Calculated properties

formula & symmetry & system & theory & remark & result & observed \\
\hline
NbO2 & R3m & at 8 GPa & optB88-vdW & - & electronic DOS in a window of about ±0.2 eV centered on the Fermi energy 0.767 states/eV per atom; average band velocity magnitude at E$_{F}$ 2.281 10⁵ m/s & - \\
RuFeCTe & Pmn2$_{1}$ & - & PBEsol & not the ground state & formation energy per atom 0.43 eV/atom & - \\
AgS$_{3}$ & Im-3m & - & PET-OMat-S (machine-learned potential) & without LO-TO splitting & highest Γ-point phonon frequency 239 1/cm & - \\
MgCdCl4 & - & sheet & PBE0 & - & E$_{vac}$ − E$_{CBM}$ 2.72 eV & - \\
Mo & Im-3m & - & r²SCAN & - & atomic volume 15.7 Å^3/atom & volume 15.57 Å³/atom (diffraction) \\
ordered In$_{0.25}$Ga$_{0.75}$P & P-4m2 & cell parameters taken from InGa$_{3}$As$_{4}$ & PBEsol & - & elastic stiffness constant C$_{33}$ 87.07 GPa; elastic stiffness constant C$_{44}$ 48.59 GPa; Poisson's ratio ν$_{H}$ in the Hill approximation 0.149; longitudinal sound velocity v$_{l}$ (polycrystalline) 5.054 km/s; transverse sound velocity v$_{t}$ of the polycrystalline aggregate 3.245 km/s; Debye temperature Θ$_{D}$ from the average sound velocity 367.8 K & - \\
CaMg9Co2 & P6/mmm & +1.6% uniaxial strain along [1-100] & PBE & - & atomic volume 22.5 Å^3/atom & - \\
ordered Si$_{0.5}$Sn$_{0.5}$ & Cm & - & PBEsol & - & a-axis lattice constant 14.04 Å; b-axis lattice constant 4.215 Å; c lattice constant 7.338 Å; mass per unit volume 4.556 g/cc; mean NN distance 2.480 Å; β (conventional cell) 99.85 ° & - \\